First-principles data

monoclinic Hf5NbC6 (space group C2/m, monoclinic), -1% (001) biaxial strain by r2SCAN → electronic DOS in a window of about ±0.4 eV centered on the Fermi energy 0.160 states/eV per atom, average of the two in-plane principal stresses (tension taken as positive) -6.207 GPa
monoclinic ZnSiN2 (space group P2_1/c, monoclinic) by PBE → calculated band gap 3.0 eV
hcp Sc, biaxially strained by +2.25% in the (10-10) plane, cell otherwise fixed by PBEsol (remark: without LO-TO splitting) → highest phonon wavenumber at q = 0 (without LO–TO splitting) 214 cm^-1 [expt.: unstrained Sc (P63/mmc): highest zone-centre phonon = 230.5 cm⁻¹ (inelastic neutron scattering)]
rhombohedral Mg2SbCl (space group R3m, rhombohedral) by MACE-MPA-0 (machine-learned potential) → formation energy per atom -0.7 eV atom⁻¹
TaPtS4 (space group P2/m) by r2SCAN+rVV10 → electronic DOS in a window of about ±0.2 eV centered on the Fermi energy 0.562 states/eV per atom
rhombohedral Y3Pt4 (space group R-3, rhombohedral) by PET-OMat-S (machine-learned potential) → mean atomic volume 21 Å3/atom
W3Mo5N8 (space group P-3m1), -3% biaxial strain in the (0001) plane, other dimensions held by r2SCAN (remark: doubtful) → ΔE vs. the undeformed cell 55.75 meV per atom
monoclinic GeSi2O6 (space group C2, monoclinic), +0.5% (010) biaxial strain by PBE → calculated lowest direct bandgap 4.560 eV
monoclinic Ta2Nb4Se15 (space group Cm, monoclinic) by SevenNet-l3i5 (machine-learned potential) → bulk modulus 39 GPa
tetragonal Pb2HfSnO6 (space group P4/mmm, tetragonal) by PBEsol → calculated band gap 2.4 eV
trigonal ScAlN2 (space group P3m1, trigonal), in the ScGaN2 lattice by PBE → avg. NN distance rNN 1.995 angstrom, mean bond length between the Al site and its 4 nearest neighbours 1.995 angstrom
monoclinic GeSnO2 (space group P2_1/m, monoclinic), in the CdSnO2 lattice by HSE06@PBE → calculated band gap 1.5 eV
Mg14ZnSb (space group P-6m2) by r2SCAN → mean atomic volume 22 Å3/atom
tetragonal Pt2Bi (space group P4/nmm, tetragonal), -0.5% (100) biaxial strain by PBE → calculated band gap 0.0 eV
hcp Ru, +3% (10-10) biaxial strain by r2SCAN → mean atomic volume 14 Å3/atom [expt.: unstrained Ru (P63/mmc): volume = 13.55 Å³/atom (diffraction)]
tetragonal BaTiO3 (space group P4mm) by PBEsol → calculated lowest direct bandgap 2.219 eV [expt.: smallest direct gap = 3.13 eV (tetragonal, single crystal, 298 K, from k^2 extrapolation, optical absorption edge)]
tetragonal LaGeSi (space group I-4m2, tetragonal) by LDA → electronic DOS in a window of about ±0.2 eV centered on the Fermi energy 0.447 states/eV per atom
SnGe2Se2Te (space group Immm) by PBEsol → formation energy per atom -0.2 eV atom⁻¹
wurtzite GeC (space group P63mc), started as wurtzite by r2SCAN+D3(BJ) (remark: doubtful: it includes the strain energy of another functional's geometry) → energy difference ΔE with respect to the P63/mmc phase -538.4 meV per atom
trigonal CdZnSeTe (space group P3m1, trigonal) by Stillinger-Weber (force field) → mean atomic volume 28 Å3/atom
ZrSi7C8 (space group R3m) by GFN1-xTB (tight binding) → electron band mass 5.83 m₀
monoclinic GeSi13 (space group Cm, monoclinic), -3% (001) biaxial strain by PBEsol → longest Ge–neighbour distance in the first coordination sphere 2.381 angstrom, strain perpendicular to the (001) plane 2.054 %
orthorhombic Sn2GeSi (space group I2_12_12_1, orthorhombic) by PET-OMat-S (machine-learned potential) (remark: without LO-TO splitting) → highest phonon wavenumber at q = 0 (without LO–TO splitting) 339 cm^-1
α-GaN, -1.2% [1-100] uniaxial strain by GW (G0W0@PBEsol) → calculated lowest direct bandgap 3.135 eV [expt.: unstrained GaN (2H, P63mc): band gap = 3.39 eV (direct)]